AgGaMgTe3 (space group Cm) was studied in r2SCAN meta-GGA, where its formation energy from the elements equals -0.55 eV per atom.

Within DFT (PBE), MgOs2Si2 (space group I4/mmm) is found to have a calculated density of 9.48 g/cm3, an energy relative to the most stable decomposition products of 35 meV atom⁻¹, a cohesive energy (E_coh) of 5.77 eV per atom and an electronic density of states at the Fermi level N(E_F) of 0.29 per eV per atom.

Within HSE06 hybrid DFT, MoRb2S3 (space group Cmcm) is found to have a calculated VBM–CBM gap of 1.24 eV.

Pd4Au3Zn3Sn2 (space group P-3m1) (no spin) was studied in r2SCAN meta-GGA, where its formation energy from the elements equals -0.34 eV per atom.

PtTe2 (space group Pbca) was studied in r²SCAN+rVV10, where its exfoliation energy (E_exf) equals 23.8 meV Å⁻².

BeCl6CrCs2 (space group P2_1/m) was studied in r²SCAN+rVV10, where its net spin moment equals 0.00 μ_B/atom.

Co2O(PO4) (space group C2/c) was studied in r²SCAN+U, where its energy relative to the most stable decomposition products equals 20 meV atom⁻¹.

Within r²SCAN+U, CaMn2O4 (space group Fddd) is found to have an average volume per atom of 11.8 Å3/atom. In experiments on CaMn2O4 (Pbcm), the volume is 10.91 Å³/atom (300 K, diffraction).